First-principles data

monoclinic ordered Sn$_{0.375}$Si$_{0.125}$Ge$_{0.5}$ (space group Cm) (at a pressure of 1.5 GPa) was studied in HSE06 hybrid DFT, where its mean atomic volume equals 26.3 A^3/atom.

tetragonal Cd$_3$Pt$_4$Ga (space group I4/mmm) was studied in HSE12, where its mean atomic volume equals 16.4 A^3/atom.

Within HSE06 hybrid DFT, tetragonal Y$_3$PdZn$_2$ (space group P4/mmm) is found to have a mean atomic volume of 22.6 A^3/atom.

CdHg3S2Te2 (space group Amm2) was studied in r2SCANh, where its mean atomic volume equals 30.1 A^3/atom.

Within WC, MgCd3S3Se (space group P3m1) (-1.2% biaxial strain in the (0001) plane) is found to have a mean atomic volume of 25.0 A^3/atom.

Within DFT-LDA, monoclinic ordered PbZr$_{0.5}$Ti$_{0.5}$O$_3$ (space group Cm) (-3% (010) biaxial strain) is found to have a mean atomic volume of 12.7 A^3/atom.

monoclinic CaClI (space group C2/m) (+3% uniaxial deformation along [001]) was studied in HSE06+D3, where its mean atomic volume equals 36.5 A^3/atom.

monoclinic CsSbO$_2$ (space group C2/c) was studied in DFT (PBEsol), where its mean atomic volume equals 23.4 A^3/atom.

cubic Ti$_3$ZnC (space group Pm$\bar{3}$m) was studied in r2SCAN meta-GGA, where its mean atomic volume equals 14.3 A^3/atom.

Within r2SCAN+SOC, orthorhombic Mo$_2$RuNi (space group Pmm2) is found to have a mean atomic volume of 13.8 A^3/atom.

Within r2SCAN meta-GGA, rhombohedral zinc hexafluorozirconate (ZnZrF$_6$) (space group R$\bar{3}$) is found to have a mean atomic volume of 16.2 A^3/atom.

Within HSE06 hybrid DFT, monoclinic ordered Ba$_{0.5}$Ca$_{0.5}$HOAt (space group Cm) is found to have a mean atomic volume of 25.9 A^3/atom.

rhombohedral barium titanium sulfide (BaTiS$_3$) (space group R$\bar{3}$c) was studied in r2SCAN+D3(BJ)-ATM, where its mean atomic volume equals 22.1 A^3/atom. In experiments on BaTiS3 (P63/mmc), the volume is 22.92 Å³/atom (diffraction).

Within MACE-MPA-0 (machine-learned potential), Ba2ZrTiO6 (space group Fm-3m) is found to have a mean atomic volume of 14.2 A^3/atom.

Within r2SCAN+SOC, trigonal GaAl$_5$P$_3$As$_3$ (space group P3m1) is found to have a mean atomic volume of 21.7 A^3/atom.

tetragonal ordered CuIn$_{0.5}$Ga$_{0.5}$S$_2$ (space group I$\bar{4}$2m) was studied in r2SCAN meta-GGA, where its mean atomic volume equals 19.8 A^3/atom.

monoclinic Zr$_2$As$_2$O (space group C2/m) was studied in MACE-MPA-0 (machine-learned potential), where its mean atomic volume equals 20.2 A^3/atom.

hexagonal Ti$_3$Ir$_2$NiAl$_3$ (space group P$\bar{6}$2m) was studied in DFT (PBEsol), where its mean atomic volume equals 14.5 A^3/atom.

Within DFT (PBEsol), fergusonite yttrium niobate (space group C2/c) is found to have a mean atomic volume of 12.1 A^3/atom. As measured, it has a volume of 12.22 Å³/atom (diffraction).

Ca3MgCuAg (space group I4/mmm) was studied in BEEF-vdW, where its mean atomic volume equals 27.3 A^3/atom.

Within HSE06 hybrid DFT, trigonal IrNiCu (space group P3m1) is found to have a mean atomic volume of 12.8 A^3/atom.

Within DFT (PBEsol), tetragonal bismuth oxyselenide (Bi$_2$O$_2$Se) (space group I4/mmm) (-3% (110) biaxial strain) is found to have a mean atomic volume of 17.5 A^3/atom. In experiments on unstrained Bi2O2Se (I4/mmm), the volume is 18.49 Å³/atom (diffraction).

cubic indium(III) nitride (InN) (space group F$\bar{4}$3m) (+1.6% (001) biaxial strain) was studied in DFT (PBEsol), where its mean atomic volume equals 15.6 A^3/atom. Experimentally, unstrained InN (P63mc) has a volume of 15.39 Å³/atom (diffraction).

Ga5PAs4 (space group I-4m2) was studied in PET-MAD-S 1.6 (machine-learned potential), where its mean atomic volume equals 22.3 A^3/atom.

Within optB88-vdW, cubic Rb$_2$SrCdCl$_6$ (space group Fm$\bar{3}$m) is found to have a mean atomic volume of 32.0 A^3/atom.

cubic WMnMoAl (space group F$\bar{4}$3m) was studied in MACE-MPA-0 (machine-learned potential), where its mean atomic volume equals 14.4 A^3/atom.

Rh5Ag (space group P4/mmm) (at 4 GPa) was studied in DFT (PBEsol), where its mean atomic volume equals 13.8 A^3/atom.

Within r2SCAN meta-GGA, rhombohedral Cu$_3$TaS$_3$Se (space group R3m) is found to have a mean atomic volume of 21.2 A^3/atom.

Within r2SCAN+D3(BJ), tetragonal LuBiO$_2$I$_2$ (space group P4mm) is found to have a mean atomic volume of 23.6 A^3/atom.

Within HSE06 hybrid DFT, cubic ZrPtNi$_4$ (space group F$\bar{4}$3m) is found to have a mean atomic volume of 12.6 A^3/atom.

Ca2Rh3Sb (space group R-3m) was studied in r2SCAN meta-GGA, where its mean atomic volume equals 19.0 A^3/atom.

tetragonal Ru$_2$Ga$_3$ (space group I4/mmm) was studied in r2SCAN-L, where its mean atomic volume equals 14.0 A^3/atom.